Simulation summary

TmPO4 in I41/amd; optB86b-vdW; elastic constant C33: 381 GPa; elastic constant C44: 82.8 GPa; elastic constant C66: 20.8 GPa; vs lab value: C44 = 67 GPa (zircon, earlier measurement), C66 = 16 GPa (zircon, earlier measurement)
CsOs2O6 in Fd-3m; LAK; volume: 14.9 Å³ per atom
β-NaFeO2; r2SCAN+D4; spin moment of Fe: 3.55 μB; vs lab value: ordered moment = 4.2 μB (β, for Fe, 290 K)
B20 CoSi in P2_13; optB88-vdW; isotropic shear modulus: 107 GPa; isotropic Young's modulus: 274 GPa; isotropic Poisson's ratio: 0.281; elastic constant C11: 340 GPa; elastic constant C12: 143 GPa; elastic constant C13: 143 GPa; vs lab value: C11 = 345.3 GPa (single crystal, 300 K), C12 = 133.2 GPa (single crystal, 6.5 K, sound velocities)
Ca3Al2Si3O12 in Ia-3d; HSE06+D3; lattice constant a: 11.753 Å; vs lab value: a = 11.606 Å (100 K, diffraction)
sulvanite Cu3VS4 in P-43m; LDA; formation energy: -0.64 eV per atom
rhombohedral CsGeCl3 in R3m; r2SCAN; cohesive energy: 3.21 eV per atom
K2AgIn3Se6 in C2/c; r2SCANh; formation energy: -0.97 eV per atom